HSE06 hybrid DFT run on rutile-type chromium(IV) oxide (remark: not the ground state) finished: largest spin moment on one atom = 1.751 μB
GGA-PBEsol run on InMn₂AgTe₄ (#121), under biaxial strain of +1.5% in the (001) plane, other dimensions fixed finished: largest spin moment on one atom = 4.156 μB, energy relative to the unstrained cell = 3.856 meV/atom, mean in-plane stress, positive in tension = 1.298 GPa
WC run on MoY₃O₆ (#148) finished: largest spin moment on one atom = 2.346 μB
r2SCAN meta-GGA run on Re₃S₃SeTe₂ (#8) finished: largest spin moment on one atom = 0.475 μB
HISS run on InCuTi₂ (#123), with the lattice vectors of Ti₂PdIn (remark: doubtful) finished: largest spin moment on one atom = 0.998 μB
HSE06 hybrid DFT run on SnCu₂MnTe₃Se (#8), with the lattice vectors of MgCu₂SnTe₃Se finished: largest spin moment on one atom = 4.563 μB
PBEsol+U+SOC run on β-cobalt(II) pyroarsenate, at 10 GPa finished: largest spin moment on one atom = 2.734 μB, largest orbital moment on one atom, in size = 0.159 μB
r2SCAN+D3(BJ) run on VMgCaI₆ (#149), -1% biaxial strain parallel to (0001) finished: largest spin moment on one atom = 2.783 μB, energy relative to the unstrained cell = 1.220 meV/atom, mean in-plane stress, positive in tension = -0.557 GPa
LAK run on RuPbTeO₆ (#149), -1% biaxial strain parallel to (0001) finished: largest spin moment on one atom = 1.485 μB
r2SCAN meta-GGA run on RuLaCa₂O₆ (#2), with the lattice vectors of Ba₂LaRuO₆ finished: largest spin moment on one atom = 1.898 μB
r2SCAN meta-GGA run on Ag2CoSnS4 (I-42m) finished: largest spin moment on one atom = 2.370 μB
r2SCAN meta-GGA run on CeTeH (#194) finished: largest spin moment on one atom = 0.936 μB
LDA+U run on NiRe2O8 (P-3m1), +1% biaxial strain in the (0001) plane finished: largest spin moment on one atom = 1.785 μB, energy relative to the unstrained cell = 0.910 meV/atom, mean in-plane stress, positive in tension = 1.023 GPa
PBEsol+U run on LaCrO3 (R-3c) (remark: not the ground state) finished: largest spin moment on one atom = 2.915 μB [experiment: LaCrO3 (perovskite, Pnma): ordered moment 2.8 μB (for Cr)]
r2SCAN meta-GGA run on BiFe₂SbO₈ (#71), +1.6% uniaxial deformation along [100] finished: largest spin moment on one atom = 4.053 μB, energy relative to the unstrained cell = 2.578 meV/atom, uniaxial stress, positive in tension = 4.442 GPa
r2SCANh run on MnAuCsTe₂ (#67) (remark: not the ground state) finished: largest spin moment on one atom = 4.483 μB
LDA+U run on CoMnF₆ (#148) (remark: not the ground state) finished: largest spin moment on one atom = 3.021 μB
HSE06 hybrid DFT run on NiIrBa₂O₆ (#139), with the lattice vectors of Sr₂IrNiO₆ finished: largest spin moment on one atom = 1.786 μB
MN15-L run on α-O (C2/m), at 1.5 GPa finished: largest spin moment on one atom = 0.841 μB
r2SCAN+D3(BJ) run on VLa₂CaO₆ (#148) finished: largest spin moment on one atom = 0.823 μB
MGGAC run on RuScBa₂O₆ (#166), with the lattice vectors of Ba₂LaRuO₆ finished: largest spin moment on one atom = 2.164 μB [experiment: unstrained RuScBa2O6 (Fm-3m): ordered moment 2.04 μB (for Ru, 3 K, neutron powder diffraction)]
r2SCAN meta-GGA run on ordered Ni₂Sn₀.₅Si₀.₅O₄ (#216), at 4 GPa finished: largest spin moment on one atom = 1.666 μB
PBEsol+U run on PbNi2Sn2O7 (I4/mmm) (remark: not the ground state) finished: largest spin moment on one atom = 1.806 μB
r2SCANh run on Cs2BaMnBr6 (P-3m1), on the lattice of Cs2SrMnBr6 finished: largest spin moment on one atom = 4.556 μB